Task: estimate the PBEsol result for a substitutional Ca impurity (CaSn) in α-Sn (Fd-3m, No. 227) (1 of 32 replaced).
Answer: density of states within about 0.4 eV of the Fermi energy 0.246 states/eV per atom

Q: What does PBEsol give for a neutral vacant Au site (VAu) in tetragonal Sr2CaAu2 (P4/mbm, No. 127) (40-atom host supercell)?
A: The density of states within about 0.4 eV of the Fermi energy is 0.600 states/eV per atom.

Q: What does LDA give for hexagonal ZrMn6Ge6 (P6/mmm, No. 191)?
A: The density of states within about 0.4 eV of the Fermi energy is 0.768 states/eV per atom, the spin polarization near EF is 15.78 % and the largest single-site spin moment (m_max) is 1.748 μB.
Measurements on it find an ordered moment of 2.06 μB (for Mn, 300 K, neutron powder diffraction).

Q: What does vdW-DF3-opt2 give for a neutral Nb interstitial (Nb_i) in tetragonal Y2TaNbSi2 (P-4m2, No. 115) (24-atom host supercell)?
A: The density of states within about 0.4 eV of the Fermi energy is 0.755 states/eV per atom.

Q: What does HSE06 give for Si replacing Al (SiAl) (next to 6 Al, 6 Cu and 2 Ni) in orthorhombic Ir2NiCu2Al5 (Amm2, No. 38) (1 of 20 replaced)?
A: The density of states within about 0.4 eV of the Fermi energy is 0.220 states/eV per atom.

Task: estimate the r²SCAN result for Ge replacing Si (GeSi) in monoclinic Sc6SiS5 (C2/m, No. 12) (1 of 4 replaced).
Answer: density of states within about 0.4 eV of the Fermi energy 0.431 states/eV per atom

Q: What does r²SCAN give for N substituting for O in Sr2ZrAlO6 (I4/mmm) (1 in 18)?
A: The density of states within about 0.4 eV of the Fermi energy is 0.455 states/eV per atom.

Q: What does r2SCAN+SOC give for Hf replacing Zr (HfZr) (site 1 of 3) in monoclinic Zr5TiN6 (C2/m, No. 12) (1 of 15 replaced)?
A: The density of states within about 0.4 eV of the Fermi energy is 0.372 states/eV per atom.

Q: What does GAM give for hexagonal HfTa2Nb3N6 (P-6m2, No. 187)?
A: The density of states within about 0.4 eV of the Fermi energy is 0.235 states/eV per atom.

Q: What does HSE06 give for Sn replacing Zn (SnZn) (next to 1 Co, 2 Mg and 9 Zn) in triclinic MgCoZn11 (P-1, No. 2) (1 of 22 replaced)?
A: The density of states within about 0.4 eV of the Fermi energy is 0.258 states/eV per atom.

Task: estimate the r²SCAN result for Hf replacing Ga (HfGa) in Heusler FeCo2Ga (25% Hf doping).
Answer: density of states within about 0.4 eV of the Fermi energy 0.277 states/eV per atom, spin polarization near EF 8.96 %, total magnetization of the cell 21 μB and largest single-site spin moment (m_max) 3.072 μB

Q: What does LDA give for Bi replacing Sn (BiSn) (site 1 of 3) in orthorhombic PdSn5 (Fmmm, No. 69) (1 of 20 replaced)?
A: The density of states within about 0.4 eV of the Fermi energy is 0.425 states/eV per atom.

Task: estimate the PBEsol result for In substituting for Sn in CaCuSn (Pnma) (1 in 8).
Answer: density of states within about 0.4 eV of the Fermi energy 0.427 states/eV per atom

Q: What does HISS give for a neutral vacant Ge site (VGe) in tetragonal SrRhGe2Si (I4mm, No. 107) (25-atom host supercell)?
A: The density of states within about 0.4 eV of the Fermi energy is 0.334 states/eV per atom.

Q: What does WC give for monoclinic Ta2W3Si10 (C2/m, No. 12)?
A: The density of states within about 0.4 eV of the Fermi energy is 0.234 states/eV per atom.

Q: What does vdW-DF give for a neutral vacant Ni site (VNi) in cubic MgScNi4 (F-43m, No. 216) (24-atom host supercell)?
A: The density of states within about 0.4 eV of the Fermi energy is 0.876 states/eV per atom.